formula, space group, case, theory, remark, result, lab value
MgZn3O4, P3m1, "ε_[0001] = +1.5%, uniaxial", PBE0, -, calculated minimum vertical band gap 3.584 eV, "Mg0.25Zn0.75O (alloy, wurtzite, P63mc): band gap 3.8 eV (film, 300 K, optical absorption)"
rock-salt mercury selenide, Fm-3m, -, r2SCAN, -, cell parameter a 5.738 angstrom; crystal density 9.831 g/cm^3; average nearest-neighbor distance 2.869 angstrom; mean interatomic distance between mercury and its 6 nearest neighbouring atoms 2.869 angstrom, "HgSe (sphalerite, F-43m): density 8.25 g/cm³"
Co2Ni3Cu, P4/mmm, -, MACE-MPA-0 (machine-learned potential), -, V/N 11.1 Å³/atom, -
Y3GaSe2, Immm, -1% biaxial strain in the (001) plane, HSE03, -, DOS within ~0.2 eV of EF 0.170 states/eV per atom; E(ε) − E(0) 2.173 meV atom⁻¹; mean biaxial stress (tension positive) -1.416 GPa, -
LaRu2Al2B, P4/mmm, -, r2SCAN, -, room-temperature resistivity 28.2 μΩ-cm, -
HfZrO4 (HZO), I-4m2, at 7.5 gigapascals, PBEsol, without LO-TO splitting, ω_max(Γ) 676 cm-1, -
Pb3Si5, I-42m, -, LDA, -, V/N 26.5 Å³/atom, -
ottemannite tin sesquisulfide, -, -0.5% biaxial strain parallel to (001), DD-RSH-CAM+SOC, -, calculated minimum vertical band gap 1.426 eV, -